{"compound": "bronze-phase TiO2", "method": "PBE", "cell length a [Å]": 12.28, "lattice parameter b [Å]": 3.759, "c-axis length [Å]": 6.625, "calculated density [g/cm^3]": 3.629, "mean nearest-neighbour distance [Å]": 1.863, "conventional unit-cell parameter β [deg]": 107.0, "measured": "a = 12.179, b = 3.741, c = 6.525 Å (powder, diffraction, on the paper's own axes), density 3.73 g/cm³ (TiO2(B), monoclinic)"}
{"compound": "ScInBi2O6", "space_group": "R3", "method": "r2SCAN", "cell length a [Å]": 5.809, "c-axis length [Å]": 14.54, "calculated density [g/cm^3]": 7.901, "mean nearest-neighbour distance [Å]": 2.132, "minimum first-shell coordination distance d_min of O [Å]": 2.067, "d_max from O to its first coordination shell [Å]": 2.543}
{"compound": "ScInN2", "space_group": "R-3m", "system": "-2% biaxial strain in the (10-10) plane", "method": "PBE", "cell length a [Å]": 3.299, "c-axis length [Å]": 15.45, "calculated density [g/cm^3]": 6.529, "mean nearest-neighbour distance [Å]": 2.252, "minimum first-shell coordination distance d_min of Sc [Å]": 2.233, "d_max from Sc to its first coordination shell [Å]": 2.280}
{"compound": "ordered Cd0.5Zn0.5S", "space_group": "P3m1, trigonal", "system": "+3% biaxial strain in the (11-20) plane", "method": "PBEsol", "cell length a [Å]": 4.000, "c-axis length [Å]": 26.92, "calculated density [g/cm^3]": 4.438, "mean nearest-neighbour distance [Å]": 2.409, "minimum first-shell coordination distance d_min of Zn [Å]": 2.350, "d_max from Zn to its first coordination shell [Å]": 2.433}
{"compound": "NbW2Mo3C6", "space_group": "P3m1", "system": "+3% uniaxial strain along [11-20]", "method": "r2SCAN", "cell length a [Å]": 2.933, "c-axis length [Å]": 16.98, "calculated density [g/cm^3]": 10.56, "mean nearest-neighbour distance [Å]": 2.189, "minimum first-shell coordination distance d_min of Mo [Å]": 2.161, "d_max from Mo to its first coordination shell [Å]": 2.240}
{"compound": "RuIrCo", "space_group": "P3m1, trigonal", "system": "+2% uniaxial strain along [11-20]", "method": "PBEsol", "cell length a [Å]": 2.643, "c-axis length [Å]": 6.306, "calculated density [g/cm^3]": 15.13, "mean nearest-neighbour distance [Å]": 2.555, "minimum first-shell coordination distance d_min of Ru [Å]": 2.538, "d_max from Ru to its first coordination shell [Å]": 2.695}
{"compound": "Hf2ZrS3Se3", "system": "sheet, +0.5% uniaxial strain along a shortest lattice vector", "method": "PBEsol", "cell length a [Å]": 3.682, "lattice parameter b [Å]": 18.99, "mean nearest-neighbour distance [Å]": 2.566, "vertical height h between the lowest and highest atoms [Å]": 3.189, "minimum first-shell coordination distance d_min of Hf [Å]": 2.508, "d_max from Hf to its first coordination shell [Å]": 2.669}
{"compound": "MnCr2As2O10", "space_group": "Fddd, orthorhombic", "method": "PBE+U", "cell length a [Å]": 7.337, "lattice parameter b [Å]": 11.47, "c-axis length [Å]": 16.93}
{"compound": "ordered Ta1.5Nb0.5O5", "space_group": "Pm, monoclinic", "system": "-0.5% uniaxial strain along [010]", "method": "PBE", "cell length a [Å]": 3.872, "lattice parameter b [Å]": 3.867, "c-axis length [Å]": 13.15, "calculated density [g/cm^3]": 6.710, "mean nearest-neighbour distance [Å]": 1.937, "minimum first-shell coordination distance d_min of Nb [Å]": 1.893}
{"compound": "InGaPAs", "space_group": "R3m, rhombohedral", "method": "PBE", "cell length a [Å]": 4.141, "c-axis length [Å]": 20.28, "calculated density [g/cm^3]": 4.805, "mean nearest-neighbour distance [Å]": 2.460, "minimum first-shell coordination distance d_min of Ga [Å]": 2.382, "d_max from Ga to its first coordination shell [Å]": 2.523}
{"compound": "ordered W0.75Mo0.25S2", "space_group": "Imm2, orthorhombic", "system": "+0.75% biaxial strain in the (010) plane", "method": "PBE+D3(BJ)", "cell length a [Å]": 3.176, "lattice parameter b [Å]": 24.17, "c-axis length [Å]": 5.502, "calculated density [g/cm^3]": 7.108, "mean nearest-neighbour distance [Å]": 2.409, "minimum first-shell coordination distance d_min of S [Å]": 2.404}
{"compound": "CoCu", "space_group": "P-6m2, hexagonal", "method": "PBEsol", "cell length a [Å]": 2.467, "c-axis length [Å]": 4.179, "calculated density [g/cm^3]": 9.237, "mean nearest-neighbour distance [Å]": 2.467}
{"compound": "Ni5S8", "space_group": "C2/m, monoclinic", "system": "-1% biaxial strain in the (001) plane", "method": "PBE", "cell length a [Å]": 10.02, "lattice parameter b [Å]": 6.712, "c-axis length [Å]": 7.689, "calculated density [g/cm^3]": 4.583, "mean nearest-neighbour distance [Å]": 2.260, "minimum first-shell coordination distance d_min of Ni [Å]": 2.224}
{"compound": "ordered Zr0.6Ti0.4N", "space_group": "C2/m, monoclinic", "system": "-3% biaxial strain in the (100) plane", "method": "PBE", "cell length a [Å]": 9.995, "lattice parameter b [Å]": 4.351, "c-axis length [Å]": 6.848, "calculated density [g/cm^3]": 6.797, "mean nearest-neighbour distance [Å]": 2.143, "minimum first-shell coordination distance d_min of Zr [Å]": 2.175}
{"compound": "BaSrZrSnO6", "space_group": "F-43m, cubic", "method": "PBEsol", "cell length a [Å]": 8.238, "calculated density [g/cm^3]": 6.308, "mean nearest-neighbour distance [Å]": 2.226, "minimum first-shell coordination distance d_min of O [Å]": 2.052, "d_max from O to its first coordination shell [Å]": 2.067}
{"compound": "SrPbTi2O6", "space_group": "Imm2, orthorhombic", "system": "+1.5% uniaxial strain along [001]", "method": "PBE", "cell length a [Å]": 5.651, "lattice parameter b [Å]": 7.792, "c-axis length [Å]": 5.806, "calculated density [g/cm^3]": 6.321, "mean nearest-neighbour distance [Å]": 2.006, "minimum first-shell coordination distance d_min of Pb [Å]": 2.496}
{"compound": "SnGeO2", "space_group": "Cmc21", "system": "at 4.5 GPa", "method": "rev-vdW-DF2", "cell length a [Å]": 4.571, "lattice parameter b [Å]": 4.792, "c-axis length [Å]": 10.79, "calculated density [g/cm^3]": 6.276, "mean nearest-neighbour distance [Å]": 1.989, "minimum first-shell coordination distance d_min of Sn [Å]": 2.164}
{"compound": "GaAl7As8", "space_group": "P-4m2", "system": "+3% biaxial strain in the (001) plane", "method": "r2SCAN", "cell length a [Å]": 8.274, "c-axis length [Å]": 5.505, "calculated density [g/cm^3]": 3.780, "mean nearest-neighbour distance [Å]": 2.483, "minimum first-shell coordination distance d_min of Al [Å]": 2.482, "d_max from Al to its first coordination shell [Å]": 2.486}
{"compound": "V8TlO13", "space_group": "P1, triclinic", "method": "PBE+U", "cell length a [Å]": 6.578, "lattice parameter b [Å]": 6.607, "c-axis length [Å]": 6.618}
{"compound": "ordered PdGe0.5Si0.5", "space_group": "P21, monoclinic", "method": "PBEsol", "cell length a [Å]": 4.952, "lattice parameter b [Å]": 4.706, "c-axis length [Å]": 5.153, "calculated density [g/cm^3]": 8.726, "mean nearest-neighbour distance [Å]": 2.480, "conventional unit-cell parameter β [deg]": 96.39}
{"compound": "ordered Ge1.5Sn1.5N4", "space_group": "P-6, hexagonal", "method": "PBE", "cell length a [Å]": 8.516, "c-axis length [Å]": 3.280, "calculated density [g/cm^3]": 5.531, "mean nearest-neighbour distance [Å]": 1.915}
{"compound": "ZrMoS4", "space_group": "P-6m2, hexagonal", "method": "rev-vdW-DF2", "cell length a [Å]": 3.357, "c-axis length [Å]": 12.28, "calculated density [g/cm^3]": 4.372, "mean nearest-neighbour distance [Å]": 2.495}
{"compound": "ordered SnS0.5Se0.5", "space_group": "Pmn21, orthorhombic", "system": "-1.5% biaxial strain in the (010) plane", "method": "rev-vdW-DF2", "cell length a [Å]": 4.050, "lattice parameter b [Å]": 11.60, "c-axis length [Å]": 4.337, "calculated density [g/cm^3]": 5.677, "mean nearest-neighbour distance [Å]": 2.716, "minimum first-shell coordination distance d_min of S [Å]": 2.639}
{"compound": "TeI2", "space_group": "P42/mnm, tetragonal", "system": "at 0.5 GPa", "method": "PBE+D3(BJ)", "cell length a [Å]": 8.139, "c-axis length [Å]": 4.032, "calculated density [g/cm^3]": 4.742, "mean nearest-neighbour distance [Å]": 2.998, "minimum first-shell coordination distance d_min of Te [Å]": 2.998, "d_max from Te to its first coordination shell [Å]": 2.998}